Calculated properties

With SevenNet-l3i5 (machine-learned potential), we obtain for Ga7P2N2Sb3 (R3m) a mean atomic volume of 21.5 Å3/atom.
With HSE06, we obtain for LaAlSeS (Pm) (-1.6% equibiaxial strain in (001)) a lowest ω<sub>opt</sub>(Γ) (< 0 if imaginary) of 123.0 cm^-1.
With RPA@r2SCAN, we obtain for ScCuS<sub>2</sub> (P3m1) a formation enthalpy of -1.55 eV atom⁻¹.
With r2SCAN, we obtain for Pd5ZnSe (P4/mmm) a ρ(300 K) of 29.1 μΩ-cm.
With DD-r2SCANH, we obtain for IrAsS (Pca2<sub>1</sub>) a calculated smallest valence-to-conduction band gap at the same k-point of 2.857 eV.
Calculations on NbAgAu (P63/mmc) with PBEsol yield a K<sub>0</sub> of 184 GPa.
In experiments on CaF2 (Fm-3m), the exciton binding energy is 1 eV (single crystal, from exciton peak to conduction band bottom, spectra accuracy about 0.6 eV, X-ray emission/quantum yield spectra) and the refractive index is 1.4338 (polycrystal, at 589 nm, 297 K, hot-pressed, 99.998% dense, spectrometer). With HSE06+BSE, we obtain for orthorhombic calcium difluoride a binding energy of the lowest zero-momentum exciton of 1.432 eV, a spectral position of the lowest-energy bright exciton of 8.538 eV and a n<sub>BSE</sub>(589 nm) of 1.582.
Calculations on Al<sub>3</sub>PAs<sub>2</sub> (P3m1) (+2.4% equibiaxial strain in (0001)) with HSE06 yield a calculated band gap E<sub>g</sub> of 2.03 eV.
With r2SCAN, we obtain for Ca5Mg (P4/mmm) a calculated band gap E<sub>g</sub> of 0.00 eV.
Calculations on HfMoGe (Pnma) (-0.5% equibiaxial strain in (010)) with r2SCAN yield a maximum first-shell Mo–neighbour separation r<sub>max</sub> of 2.744 angstrom and an ε<sub>⊥</sub> (normal to the (010) plane) of 0.584 %.
With r2SCAN, we obtain for AgSiP (R3m) a mean atomic volume of 20.6 Å3/atom.
Calculations on ZrAuIn (F-43m) (with the lattice vectors of TiAuIn) with GW (G0W0@r2SCAN) yield a calculated smallest valence-to-conduction band gap at the same k-point of 1.030 eV.
With PBEsol, we obtain for CoPd<sub>5</sub> (P-62m) (+2.25% equibiaxial strain in (10-10)) a DOS near E<sub>F</sub> (about ±0.2 eV) of 1.408 states/eV per atom, a spin polarization around the Fermi energy of -69.01 %, a largest on-site spin moment of 2.240 μ_B, an E<sub>strained</sub> − E<sub>unstrained</sub> of 13.35 meV atom⁻¹ and an avg. in-plane stress (+ = tension) of 6.745 GPa.
Calculations on GaAlNP (P-4m2) with HSE06 (remark: doubtful) yield a calculated smallest valence-to-conduction band gap at the same k-point of 0.405 eV.
Calculations on Ag<sub>2</sub>PbTiS<sub>2</sub>Se<sub>2</sub> (C2) with MGGAC yield a m<sub>h</sub>* (harmonic average over directions) of 0.319 m₀.
Calculations on Ba<sub>2</sub>LaNbO<sub>6</sub> (C2/m) (+1% [100] uniaxial strain) with r2SCAN yield a lowest ω<sub>opt</sub>(Γ) (< 0 if imaginary) of 45.12 cm^-1.
With WC, we obtain for CsFeF<sub>6</sub> (R-3m) (remark: without LO-TO splitting) a highest-frequency Γ mode without LO–TO splitting of 671 cm^-1.
Experiment gives unstrained CdTe (F-43m) a volume of 34.01 Å³/atom (diffraction). Calculations on sphalerite-type cadmium(II) telluride (-1% equibiaxial strain in (110)) with PET-OMAD-S+D3(BJ) (machine-learned potential) yield a mean atomic volume of 32.6 Å3/atom.
When ZnP2 (phase not stated) is measured, the density is 3.51 g/cm³. Calculations on zinc diphosphide (Pna2<sub>1</sub>) with r2SCAN yield a density ρ of 3.585 g cm⁻³, a ⟨d<sub>NN</sub>⟩ of 2.234 angstrom, an a-axis lattice constant of 9.229 angstrom, a lattice constant b of 5.108 angstrom, a length of lattice vector c of 5.004 angstrom and an average Zn-site bond length (4 nearest neighbors) of 2.375 angstrom.
With r2SCAN+D3(BJ)-ATM, we obtain for Zn<sub>3</sub>Al<sub>3</sub>SbAs<sub>2</sub>Se<sub>3</sub> (Cm) a m<sub>h</sub>* (harmonic average over directions) of 0.269 m₀ and an enthalpy of mixing ΔH<sub>mix</sub> from the R3m end members ZnAlAsSe and ZnAlSbSe of 1.939 meV atom⁻¹.
With PET-OMat-S+D3(BJ) (machine-learned potential), we obtain for K<sub>2</sub>TaSBr<sub>5</sub> (I4mm) a mean atomic volume of 30.4 Å3/atom.
Calculations on L21 ScPd<sub>2</sub>In with HSE06 yield a lowest ω<sub>opt</sub>(Γ) (< 0 if imaginary) of 90.34 cm^-1.
With PBEsol, we obtain for Pb<sub>2</sub>BiNbO<sub>6</sub> (C2/m) (remark: without LO-TO splitting) a highest-frequency Γ mode without LO–TO splitting of 719 cm^-1.
With HSE06, we obtain for LuTiGa (P4/nmm) a formation enthalpy of -0.46 eV atom⁻¹.
With HSE06, we obtain for MgHgZn<sub>3</sub>Se<sub>5</sub> (R3m) (with the lattice vectors of MgHgZn<sub>3</sub>S<sub>5</sub>) a calculated smallest valence-to-conduction band gap at the same k-point of 1.713 eV.
With PBEsol, we obtain for TiMn<sub>2</sub> (I4/mmm) a DOS near E<sub>F</sub> (about ±0.2 eV) of 0.859 states/eV per atom and a mean Fermi velocity ⟨v<sub>F</sub>⟩ of 2.821 10⁵ m/s.
With PBEsol, we obtain for LaN<sub>2</sub> (C2/c) a DOS near E<sub>F</sub> (about ±0.2 eV) of 0.486 states/eV per atom, a Drude plasma energy ħω_p averaged over directions of 5.000 eV and a ⟨ρλ⟩ (orientational average) of 10.85 10⁻¹⁶ Ω m².
With optB86b-vdW, we obtain for Cu5InTe (P4/mmm) (on the lattice of Ni5InTe) a DOS near E<sub>F</sub> (about ±0.2 eV) of 0.263 states/eV per atom.
With r2SCAN50, we obtain for alpha-strontium metasilicate (+1.6% equibiaxial strain in (100), other strain components zero) a calculated band gap E<sub>g</sub> of 9.49 eV.
Calculations on Li2LuBiTe4 (P2/m) with TPSSh yield a calculated band gap E<sub>g</sub> of 1.79 eV.
With vdW-DF2, we obtain for AuInPd2 (P4/mmm) (remark: without LO-TO splitting) a highest-frequency Γ mode without LO–TO splitting of 135 cm^-1.
Calculations on SrCdOSe (P6<sub>3</sub>mc) with DD-RSH-CAM yield a calculated smallest valence-to-conduction band gap at the same k-point of 3.205 eV.